DFT results

rock-salt CsF (Fm-3m) was studied in HSE06+D3, where its volume per atom equals 26 Å³/atom. Experimentally, it has a volume of 27.11 Å³/atom (diffraction).
Within MACE-MPA-0 (a learned potential that was trained on PBE), at its own relaxed structure and not DFT's, neodymium tetraboride (P4/mbm) is found to have a volume per atom of 11 Å³/atom. Measurements on it find a volume of 10.56 Å³/atom (diffraction).
Within LDA, ZrGeTe4 (Cmc21) is found to have a volume per atom of 28 Å³/atom. Measurements on ZrGeTe4 (Cmc21) find a volume of 29.04 Å³/atom (150 K, diffraction).
Within BEEF-vdW, δ-yttrium sulfide (P2₁/m) is found to have a volume per atom of 24 Å³/atom. As measured, it has a volume of 23.57 Å³/atom (293 K, diffraction).
Within BLYP, DyCuGe (P6₃mc) is found to have a volume per atom of 20 Å³/atom.
Within PBE0, CuAl2-type diiron boride is found to have a volume per atom of 9 Å³/atom. In the lab, it shows a volume of 9.24 Å³/atom (diffraction).
Within BLYP, smithsonite (zinc carbonate) is found to have a volume per atom of 10 Å³/atom. When ZnCO3 (R-3c) is measured, the volume is 9.39 Å³/atom (diffraction).
zinc-blende silicon carbide was studied in PBEsol, at 300 K with vibrations, on the crystal relaxed again in that, where its volume per atom equals 10 Å³/atom. As measured, SiC (F-43m) has a volume of 10.35 Å³/atom (diffraction).
CsPbI₂Br (Pnma) was studied in revTPSS, where its volume per atom equals 46 Å³/atom. In experiments on CsPbI2Br (P21/m), the volume is 48.16 Å³/atom (295 K, diffraction).
Cd₄As₂Br₃ (Pa-3) was studied in vdW-DF2, where its volume per atom equals 32 Å³/atom. When it is measured, the volume is 27.95 Å³/atom (150 K, diffraction).
Within r2SCAN, chromium(III) chloride (C2/m) is found to have a volume per atom of 24 Å³/atom. Experimentally, CrCl3 (P3212) has a volume of 22.60 Å³/atom (diffraction).
Hf₃Si₂ (P4/mbm) was studied in r2SCAN+D4, where its volume per atom equals 18 Å³/atom.
thallium(I) telluride (C2/c) was studied in vdW-DF-cx, where its volume per atom equals 32 Å³/atom. As measured, it has a volume of 32.68 Å³/atom (293 K, diffraction).
C15 YIr₂ was studied in r2SCANh, where its volume per atom equals 18 Å³/atom. In experiments on it, the volume is 17.75 Å³/atom (diffraction).
Within MACE-MPA-0 (a learned potential that was trained on PBE), at its own relaxed structure and not DFT's, mercurous fluoride (I4/mmm) is found to have a volume per atom of 21 Å³/atom. As measured, it has a volume of 18.25 Å³/atom (diffraction).
Within PBE, RbCu₂VS₄ (Ama2) is found to have a volume per atom of 24 Å³/atom. As measured, it has a volume of 22.71 Å³/atom (293 K, diffraction).
Within HSE06+D3, orthorhombic calcium metatantalate is found to have a volume per atom of 12 Å³/atom. When CaTa2O6 (Pnma) is measured, the volume is 12.41 Å³/atom (diffraction).
Within PET-MAD (a learned potential that was trained on r2SCAN), at its own relaxed structure and not DFT's, K2Si2O5 (Cc) is found to have a volume per atom of 15 Å³/atom. In the lab, it shows a volume of 15.15 Å³/atom (150 K, diffraction).
Within vdW-DF2, dolomite calcium magnesium carbonate (R-3) is found to have a volume per atom of 11 Å³/atom. Experiment gives it a volume of 10.69 Å³/atom (diffraction).
dolerophanite (copper oxysulfate) was studied in r2SCAN+D4, where its volume per atom equals 12 Å³/atom. Experiment gives it a volume of 11.94 Å³/atom (diffraction).
Within revPBE+D3, scheelite-type barium tungstate (I4₁/a) is found to have a volume per atom of 17 Å³/atom.
Within PBEsol, ruthenium dioxide (Pa-3) is found to have a volume per atom of 9 Å³/atom. In experiments on RuO2 (P42/mnm), the volume is 10.45 Å³/atom (diffraction).
CuMnO2 (C2/m) was studied in PBE+U, where its volume per atom equals 12 Å³/atom. In the lab, CuMnO2 (C2/m) shows a volume of 11.38 Å³/atom (diffraction).
Within r2SCAN0, rock-salt lanthanum nitride is found to have a volume per atom of 19 Å³/atom. In the lab, it shows a volume of 18.50 Å³/atom (diffraction).
YMnO3 (P63cm) was studied in vdW-DF3-opt2, where its volume per atom equals 12 Å³/atom. As measured, YMnO3 (P63cm) has a volume of 12.52 Å³/atom (200 K, diffraction).
Re₃B (Cmcm) was studied in optB88-vdW, where its volume per atom equals 13 Å³/atom. Experimentally, it has a volume of 12.21 Å³/atom (diffraction).
β-magnesium molybdate was studied in vdW-DF-cx, where its volume per atom equals 14 Å³/atom. Experimentally, MgMoO4 (C2/m) has a volume of 13.23 Å³/atom (293 K, diffraction).
delta-tungsten carbide was studied in r2SCAN, where its volume per atom equals 10 Å³/atom. Experimentally, it has a volume of 10.32 Å³/atom (diffraction).
molybdenum oxydichloride (C2/m) was studied in HSE06+D3, where its volume per atom equals 19 Å³/atom.
tungsten was studied in HSE06+D3, where its volume per atom equals 15 Å³/atom. As measured, it has a volume of 15.85 Å³/atom (298 K, diffraction).
potassium tetracyanocadmate (Fd-3m) was studied in PBEsol, where its volume per atom equals 24 Å³/atom. Measurements on it find a volume of 24.06 Å³/atom (diffraction).
Within PBE, orthorhombic arsenic pentoxide is found to have a volume per atom of 13 Å³/atom. Measurements on it find a volume of 12.07 Å³/atom (diffraction).